At the DFT-r2SCAN level, LiHg₃ [P6₃/mmc] shows a net magnetization of 0.00 μB/atom.
At the r2SCANh level, LiNbO3-type MgTiO₃ shows a computed bandgap of 4.83 eV. Experimentally, MgTiO3 (geikielite, R-3) has a band gap of 3.7 eV.
According to r2SCAN+rVV10, Pb₂ThO₄ [P4/nmm] has a lowest zone-center optical phonon frequency of 28 cm-1 and a highest phonon frequency at Γ with the non-analytical term correction of 581 cm-1.
According to DFT-HSE06, Na₃Mg₂NbO₆ [C2/m] has a computed E_g^dir of 5.39 eV.
At the r2SCAN+U level, GdTiSbO₆ [P312] (remark: the magnetic order is undecided) shows a net magnetization of 0.78 μB/atom.
According to r2SCAN+U, Li₄Co₃O₂(PO₄)₂ [C2] has a net magnetization of 0.00 μB/atom.
At the DFT-PBE level, Ni₃B₄ [Immm] shows a cell volume per atom of 8.0 Å3/atom.
At the optB86b-vdW level, Hg₂Pd₂Se₃S [P1] shows a net magnetization of 0.00 μB/atom.
According to DFT-r2SCAN, CsAsO₃ [Cmc2₁] has a formation energy from the elements of -1.67 eV/atom.
According to DFT-r2SCAN, tetragonal Cu₃SnS₄ has a ρ of 4.73 g cm⁻³, a cohesive energy E_c of 3.77 eV/atom and a DOS(E_F) of 0.483 per eV per atom. When Cu3SnS4 (I-42m) is measured, the density is 4.56 g/cm³ (kuramite).
According to r2SCAN+rVV10, Rb₂Sn₂O₅ [C2/m] has a formation energy from the elements of -1.73 eV/atom.
According to DFT-r2SCAN, Ba₂Ag₅Zn₅ [Amm2] has a ρ of 7.35 g cm⁻³, a formation energy with respect to competing phases of 5 meV per atom, a cohesive energy E_c of 2.37 eV/atom and a DOS(E_F) of 0.48 per eV per atom.
At the DFT-r2SCAN level, Ca₂CuO₂F₂ [I4/mmm] shows a maximum magnetic moment on an individual atom of 0.48 Bohr magnetons, a saturation magnetization of 0.00 T and a FM stabilisation energy against the most favourable competing order of -42 meV per magnetic atom.
At the DFT-r2SCAN level, Hf₂ZrAu [P4₂/mmc] shows a formation energy from the elements of -0.32 eV/atom.
According to DFT-HSE06, NbI₃Br [C2/m] has a computed E_g^dir of 1.46 eV.
According to DFT-r2SCAN, MoSiO₄ [I4₁/amd] (nonmagnetic calculation) has a formation energy from the elements of -2.18 eV/atom.
According to DFT-r2SCAN, Na₂CdCl₄ [Pbam] has a net magnetization of 0.00 μB/atom.
At the DFT-HSE06 level, BeO [Cmc2₁] shows a computed E_g^dir of 9.01 eV, a ρ of 2.88 g cm⁻³ and a formation energy with respect to competing phases of 39 meV per atom. In experiments on BeO (P63mc), the density is 3 g/cm³ (fiber). In experiments on BeO (wurtzite, P63mc), the band gap is 10.63 eV (77 K, direct).
According to DFT-HSE06, Cu₂SnCl₆ [R3̄] has a net magnetization of 0.00 μB/atom.
At the DFT-PBE level, BeBC [P3̄m1] shows a net magnetization of 0.00 μB/atom.
At the DFT-r2SCAN level, EuVHO₂ [P4/mmm] shows a shear modulus of 95 GPa and an E of 235 GPa.
According to r2SCAN+U, hexagonal Cs₂NaFeF₆ has a cell volume per atom of 17.2 Å3/atom. As measured, it has a volume of 17.28 Å³/atom (diffraction).
At the r2SCAN+D4 level, NbSeOF₇ [P1] shows a computed E_g^dir of 4.84 eV.
At the DFT-PBE level, PrCoO₃ [P6₃mc] (remark: 4f levels left out) shows a computed bandgap of 0.93 eV.